Computed values

According to DFT-PBE, a (11-20)-oriented trigonal GaAlNAs surface [P3m1] (7.2 Å film) has a calculated E<sub>g</sub>^dir of 0.508 eV.

Measurements on bulk TiO2 (anatase, I41/amd) find a smallest direct gap of 3.5 eV. At the DFT (LDA) level, a (001)-oriented orthorhombic TiO<sub>2</sub> surface [Pnma] (4.5 Å film) shows a calculated E<sub>g</sub>^dir of 1.937 eV.

At the TPSS level, the (11-20) surface of Mg2PCl [P3m1] (9.9 Å film) shows a calculated E<sub>g</sub>^dir of 1.746 eV.

According to DFT-PBE, a (0001)-oriented trigonal CO<sub>2</sub> surface [P3<sub>1</sub>21] (7.7 Å film) has a calculated E<sub>g</sub>^dir of 5.532 eV.

At the PBE+D3 level, a (010)-oriented orthorhombic ordered Hg<sub>0.4</sub>Zn<sub>0.6</sub>Se<sub>0.2</sub>Te<sub>0.8</sub> surface [Imm2] (8.7 Å film) shows a calculated E<sub>g</sub>^dir of 1.211 eV.

In the lab, GeSe (Pnma) shows a smallest direct gap of 1.52 eV (nanostructure, 4 layers, diffuse reflectance). At the optB88-vdW level, a sheet of alpha-GeSe (2 layers) shows a calculated E<sub>g</sub>^dir of 1.039 eV.

Experiment gives Pb0.8Sn0.2Te (alloy, Fm-3m) a band gap of 0.21 eV (300 K, p-type, electrolyte contact, near-surface region, capacitance-voltage extrapolation). According to hybrid DFT (HSE06), rhombohedral Pb<sub>4</sub>SnTe<sub>5</sub> [R-3m] has a calculated E<sub>g</sub>^dir of 0.984 eV.

At the HSE06@PBE level, a (010)-oriented monoclinic Al<sub>5</sub>InP<sub>3</sub>As<sub>3</sub> surface [Cm] (6.0 Å film) shows a calculated E<sub>g</sub>^dir of 1.058 eV.

According to hybrid DFT (HSE06), the (110) surface of SnSSe [I41md] (7.9 Å film) has a calculated E<sub>g</sub>^dir of 1.527 eV.

According to DFT (r2SCAN), a (100)-oriented orthorhombic Sn<sub>2</sub>SiGe<sub>3</sub> surface [Imm2] (6.3 Å film, hydrogen-capped) has a calculated E<sub>g</sub>^dir of 0.975 eV.

As measured, bulk ZnO (P63mc) has a band gap of 3.37 eV (powder, 10 K, photoluminescence). According to hybrid DFT (HSE06), a (110)-oriented rock salt ZnO surface [Fm-3m] (12.1 Å film) has a calculated E<sub>g</sub>^dir of 1.647 eV.

In the lab, LiTaO3 (R3c) shows a smallest direct gap of 4.9 eV (298 K). According to DFT (r2SCAN), LiNbO3-type LiTaO<sub>3</sub> has a calculated E<sub>g</sub>^dir of 4.381 eV.

At the PBE+D3(BJ) level, tetragonal In<sub>2</sub>GaP<sub>3</sub> [I-4m2] shows a calculated E<sub>g</sub>^dir of 0.871 eV.

According to PBE0@PBE, the (010) surface of Li2AgBr3 [C2/m] (18.0 Å film) has a calculated E<sub>g</sub>^dir of 4.557 eV.

At the PBE+D3(BJ) level, monoclinic ordered In<sub>0.25</sub>Ga<sub>0.75</sub>Se [P2<sub>1</sub>/m] shows a calculated E<sub>g</sub>^dir of 0.646 eV.

When bulk LiGaO2 (orthorhombic, Pna21) is measured, the band gap is 5.6 eV. According to HSE06@PBE, the (11-20) surface of alpha-LiGaO2 [R-3m] (8.7 Å film) has a calculated E<sub>g</sub>^dir of 4.290 eV.

At the DFT-PBE level, the (11-20) surface of MgInAlO4 [R3m] (6.6 Å film) shows a calculated E<sub>g</sub>^dir of 2.019 eV.

When AlN (F-43m) is measured, the smallest direct gap is 5.93 eV (film, spectroscopic ellipsometry). According to HSE06@PBE, a (001)-oriented cubic AlN surface [Fm-3m] (6.1 Å film) has a calculated E<sub>g</sub>^dir of 4.350 eV.

When bulk Ta2O5 (Amm2) is measured, the band gap is 4.0 eV (powder, diffuse reflectance). At the HSE06@PBE level, a (010)-oriented orthorhombic Ta<sub>2</sub>O<sub>5</sub> surface [Pmmn] (19.5 Å film) shows a calculated E<sub>g</sub>^dir of 3.791 eV.

According to PBE+D3(BJ), monoclinic ordered BiSbSe<sub>0.5</sub>Te<sub>2.5</sub> [Pm] (remark: doubtful: the gap is so narrow that the bands may be crossed or inverted) has a calculated E<sub>g</sub>^dir of 0.088 eV.

At the GLLB-SC level, triclinic Sn<sub>3</sub>Se<sub>2</sub>S<sub>4</sub> [P-1] shows a calculated E<sub>g</sub>^dir of 2.199 eV.

In experiments on bulk LiGaS2 (Pna21), the band gap is 4.15 eV. According to HSE06@PBE, a (10-10)-oriented trigonal LiGaS<sub>2</sub> surface [P-3m1] (18.3 Å film) has a calculated E<sub>g</sub>^dir of 2.373 eV.

Measurements on bulk Si (Fd-3m) find a smallest direct gap of 3.4 eV (300 K). At the hybrid DFT (HSE06) level, a (001)-oriented diamond cubic Si surface [Fd-3m] (12.3 Å film, hydrogen-capped) shows a calculated E<sub>g</sub>^dir of 1.793 eV.

Experiment gives GeS0.5Se0.5 (alloy, Pnma) a smallest direct gap of 1.38 eV (polarised absorption and photoreflectance). According to DFT (LDA), monoclinic ordered GeS<sub>0.5</sub>Se<sub>0.5</sub> [P2<sub>1</sub>/m] has a calculated E<sub>g</sub>^dir of 0.924 eV.